Calculated properties

Q: What does MACE-MPA-0 (machine-learned potential) give for AuGaI4 (I-4) (remark: doubtful: it relaxed to a cell whose proportions differ from the given one's by over 8%)?
A: The atomic volume is 44.5 Å3/atom.

Q: What does PET-OMAD-S (machine-learned potential) give for Ti4ZnInC2 (P-6m2)?
A: The lowest zone-center optical phonon frequency (negative if imaginary) is 70.85 1/cm.

Task: estimate the DFT (r2SCAN) result for BaAuSi (Pmma) (on the lattice of SrAuSi).
Answer: calculated band gap 0.00 eV

Task: estimate the DFT (r2SCAN) result for orthorhombic Cu$_3$Ge (+2% biaxial strain in the (010) plane).
Answer: lattice parameter a 4.262 angstrom, cell parameter along the b axis 5.128 angstrom, lattice parameter c 4.612 angstrom, crystal density 8.675 g/cc, mean nearest-neighbour (NN) spacing 2.557 angstrom and minimum first-shell distance around Ge 2.564 angstrom
When Cu3Ge (Pmmn) is measured, a = 4.2 Å (on the paper's own axes).

Task: estimate the DFT (PBEsol) result for Co3GaAl2 (P4/mmm).
Answer: atomic volume 11.3 Å3/atom

Q: What does DFT (PBEsol) give for BaPdZn2Si (I4mm) (+3% shear strain between [110] and [001])?
A: The lowest zone-center optical phonon frequency (negative if imaginary) is 76.62 1/cm.

Task: estimate the MACE-MPA-0 (machine-learned potential) result for TaMo$_2$Cu$_6$Al$_3$ (Cmmm).
Answer: formation energy -0.07 eV atom⁻¹

Q: What does WC give for ZrPd$_5$ (Cmmm)?
A: The atomic volume is 15.4 Å3/atom.

Q: What does DFT-LDA give for ScMo$_2$Si$_2$ (P4/mbm)?
A: The formation energy is -0.55 eV atom⁻¹.

Task: estimate the DFT (PBEsol) result for NaInTe$_2$ (P$\bar{4}$m2).
Answer: lowest zone-center optical phonon frequency (negative if imaginary) 30.28 1/cm

Task: estimate the DFT-LDA result for Mg$_2$SrO$_3$ (P$\bar{3}$m1) (remark: without LO-TO splitting).
Answer: highest phonon wavenumber at q = 0 (without LO–TO splitting) 597 1/cm

Q: What does DFT (r2SCAN) give for Hf$_2$CN (Pmma)?
A: The formation energy is -1.39 eV atom⁻¹.

Task: estimate the DFT (PBEsol) result for AuPd$_2$In (P4/mmm).
Answer: average DOS within approximately ±0.2 eV of the Fermi level 0.178 states/eV per atom, mean carrier speed at the Fermi energy 6.397 10⁵ m/s, shear modulus (VRH average) 63.00 GPa, Hill-averaged Young's modulus 168.0 GPa, C$_{11}$ 232.4 GPa and C$_{12}$ 123.2 GPa

Q: What does DFT (r2SCAN) give for ZnSe (P3m1)?
A: The atomic volume is 22.7 Å3/atom.
Experimentally, ZnSe (F-43m) has a volume of 22.55 Å³/atom (diffraction).

Task: estimate the optB86b-vdW result for SnPt$_2$S$_2$Se$_4$ (C2) (remark: doubtful: it includes the strain energy of another functional's geometry).
Answer: formation energy -0.42 eV atom⁻¹

Q: What does DFT (PBEsol) give for Hf$_3$TaRh$_4$ (Cm)?
A: The mean interatomic distance between tantalum and its 12 nearest neighbouring atoms is 2.954 angstrom and the mean interatomic distance between hafnium and its 12 nearest neighbouring atoms is 2.963 angstrom.

Task: estimate the SevenNet-l3i5 (machine-learned potential) result for Rh2CuAl (P4/mmm).
Answer: B$_0$ 180 GPa

Task: estimate the hybrid DFT (HSE06) result for Rb2KTlI4 (P2/m) (remark: without LO-TO splitting).
Answer: highest phonon wavenumber at q = 0 (without LO–TO splitting) 101 1/cm

Task: estimate the hybrid DFT (HSE06) result for SrAlZn2Ga (Imm2) (remark: doubtful: it includes the strain energy of another functional's geometry).
Answer: formation energy -0.32 eV atom⁻¹

Task: estimate the DFT-LDA result for WTi$_2$Pt (P4/mmm).
Answer: calculated band gap 0.00 eV

Q: What does DFT (r2SCAN) give for CaLuGaSi (Amm2)?
A: The formation energy is -0.64 eV atom⁻¹.

Q: What does DFT (r2SCAN) give for Mg2CdSe2Te (Cmc21)?
A: The static relative permittivity is 8.0.

Task: estimate the PET-MAD-S 1.6 (machine-learned potential) result for Zr2TaNbGe2 (P-4m2) (remark: without LO-TO splitting).
Answer: highest phonon wavenumber at q = 0 (without LO–TO splitting) 240 1/cm

Task: estimate the EAM (force field) result for Ta$_5$W (P$\bar{3}$m1).
Answer: lowest zone-center optical phonon frequency (negative if imaginary) 96.17 1/cm